{"formula": "Ti2CuRu", "sg": "P4/mmm, #123", "xc": "PW91", "remark": "without LO-TO splitting", "highest zone-center phonon [cm⁻¹]": 306}
{"formula": "Zr2Ag", "sg": "I4/mmm", "case": "+1.5% biaxial strain in the (001) plane", "xc": "EAM (force field)", "remark": "doubtful: it relaxed to a cell whose proportions differ from the given one's by over 8%; without LO-TO splitting", "highest zone-center phonon [cm⁻¹]": 177}
{"formula": "anatase TiO2", "sg": "I4_1/amd, #141", "case": "external pressure of 1.5 GPa", "xc": "GFN1-xTB (tight binding)", "remark": "without LO-TO splitting", "highest zone-center phonon [cm⁻¹]": 544, "measured": "TiO2 (anatase, I41/amd) at ambient pressure: highest zone-centre phonon = 639 cm⁻¹ (powder, Raman)"}
{"formula": "half-Heusler PtScSb", "xc": "DFT (PBEsol)", "remark": "without LO-TO splitting", "highest zone-center phonon [cm⁻¹]": 229}